Q: What does HSE06@PBE give for the (101) Na4SSe surface (space group P4/mmm) (slab thickness = 15.3 Å)?
A: The E_vac − E_VBM is 4.67 eV.

Task: estimate the GGA-PBEsol result for the (010) In2AsSb surface (space group Cm) (slab thickness = 8.5 Å).
Answer: E_vac − EF 4.36 eV

Task: estimate the GGA-PBEsol result for WBa2TeO8 (space group I-4).
Answer: computed energy gap 3.01 eV

Q: What does HSE give for WCu2S2Se2 (space group Cmm2)?
A: The computed energy gap is 1.67 eV.

Task: estimate the LDA result for the (11-20) CoScTeSe surface (space group P3m1) (slab thickness = 5.5 Å).
Answer: E_vac − EF 4.22 eV

Q: What does PBE+D3 give for a nanosheet of GaIn2Se2S (space group Cm) (N = 2 layers) (remark: doubtful)?
A: The electron affinity χ is 4.44 eV.

Q: What does WC give for AgCo (space group P4/mmm) (remark: doubtful: it includes the strain energy of another functional's geometry)?
A: The enthalpy of mixing ΔH_mix with respect to pure Fm-3m silver and Fm-3m cobalt is 480.1 meV/atom.

Task: estimate the GGA-PBEsol result for a neutral yttrium vacancy (V_Y) in tetragonal yttrium dicarbide (space group I4/mmm) (supercell size: 24 atoms).
Answer: D(E) averaged from about 0.4 eV below to about 0.4 eV above EF 0.209 states/eV per atom

Task: estimate the r²SCAN result for AgGaO2 (space group P3m1) (remark: doubtful).
Answer: D(E) averaged from about 0.4 eV below to about 0.4 eV above EF 0.120 states/eV per atom

Q: What does PW91 give for AuCu2Sn (space group Ama2)?
A: The computed energy gap is 0.00 eV.

Task: estimate the GGA-PBEsol result for SbNbTe4 (space group Pmn21).
Answer: computed energy gap 0.00 eV

Q: What does HSE give for the (101) NbTaMgO6 surface (space group P-421m) (slab thickness = 8.4 Å)?
A: The electron affinity χ is 4.63 eV.

Q: What does r²SCAN give for the (100) FeB-type zirconium monosilicide surface (slab thickness = 10.4 Å)?
A: The D(E) averaged from about 0.2 eV below to about 0.2 eV above EF is 0.499 states/eV per atom.

Q: What does r²SCAN give for Pb substituting for Al (site 2 of 3) in Al3GaO6 (space group R3) (1 in 12)?
A: The cell spin magnetic moment is 1 μB and the maximum local spin moment is 0.236 μB.

Task: estimate the PET-OMAD-S (machine-learned potential) result for Sn2S3Te (space group Ima2).
Answer: volume per atom 24.9 Å³/atom

Task: estimate the GGA-PBEsol result for Al3GaPBi2Sb (space group Cm).
Answer: E_f -0.07 eV atom⁻¹

Q: What does PET-OMat-S (machine-learned potential) give for Ga3Co2ZnHf3 (space group P-6)?
A: The E_f is -0.49 eV atom⁻¹.

Task: estimate the r²SCAN result for the (100) WTiO5 surface (space group Pmn21) (slab thickness = 5.7 Å).
Answer: electron affinity χ 5.22 eV

Task: estimate the PBEsol+D3 result for the (100) Ga3PSb2 surface (space group I-4m2) (slab thickness = 4.2 Å).
Answer: electron affinity χ 4.19 eV

Q: What does HSE06@PBE give for Zn2Hg2CdTe5 (space group Cm)?
A: The computed lowest direct band-gap energy E_dir is 1.166 eV.

Task: estimate the HSE06@PBE result for a neutral S vacancy in Mg3HgSTe3 (space group P3m1) (32-atom cell).
Answer: computed widest gap in the density of states around EF 1.394 eV and computed energy gap between occupied and unoccupied states 1.394 eV

Task: estimate the r²SCAN result for Fe6AsP2 (space group P-6).
Answer: D(E) averaged from about 0.4 eV below to about 0.4 eV above EF 0.717 states/eV per atom, degree of spin polarisation around EF -51.39 % and maximum local spin moment 2.507 μB

Q: What does rVV10 give for a sheet of BiInI2Br4 (space group P1) (2 layers)?
A: The average nearest-neighbor distance ⟨dNN⟩ is 2.833 angstrom, the thickness excluding van der Waals radii is 10.21 angstrom and the average interlayer distance d is 6.532 angstrom.

Task: estimate the WC result for BaSrCoNiO5 (space group Pmmm).
Answer: total magnetic moment per atom 0.47 μB per atom

Task: estimate the GGA-PBE result for the (010) orthorhombic nickel monogermanide surface (space group Pnma) (slab thickness = 6.9 Å).
Answer: E_vac − EF 4.57 eV

Task: estimate the revPBE result for the (0001) Ag3Au surface (space group P63/mmc) (slab thickness = 9.4 Å) (remark: doubtful: it includes the strain energy of another functional's geometry).
Answer: E_surf 0.50 J/m²

Task: estimate the GGA-PBEsol result for a neutral Ga vacancy in 2H-CuGaO2 (space group P63/mmc) (32-atom cell).
Answer: mean outward relaxation of the nearest neighbours around the defect 0.119 angstrom and maximum host-atom displacement 0.152 angstrom

Task: estimate the PET-MAD-S 1.6 (machine-learned potential) result for cubic germanium(II) telluride.
Answer: volume per atom 26.6 Å³/atom
Measurements on it find a volume of 27.27 Å³/atom (diffraction).

Q: What does PBE+rVV10L give for the (001) fcc technetium surface (slab thickness = 11.6 Å)?
A: The computed energy gap is 0.00 eV.
In experiments on bulk Tc (hcp, P63/mmc), the band gap is 0 eV (a metal, no gap).

Q: What does GGA-PBEsol give for the (11-20) surface of SrCa3O4 (space group R-3m) (3.4 Å film)?
A: The average nearest-neighbor distance ⟨dNN⟩ is 2.159 angstrom, the height difference between the highest and lowest nuclei in the film is 1.805 angstrom and the min. internuclear distance is 2.140 angstrom.

Q: What does GGA-PBEsol give for the (010) Zn2CdMgTe4 surface (space group Cm) (slab thickness = 8.8 Å)?
A: The E_surf is 0.31 J/m².

Q: What does GGA-PBEsol give for neutral interstitial nitrogen (N_i) in ZrHfN2 (space group P-6m2) (36-atom host supercell, chemical potentials taken from the elemental phases)?
A: The formation enthalpy is 2.83 eV.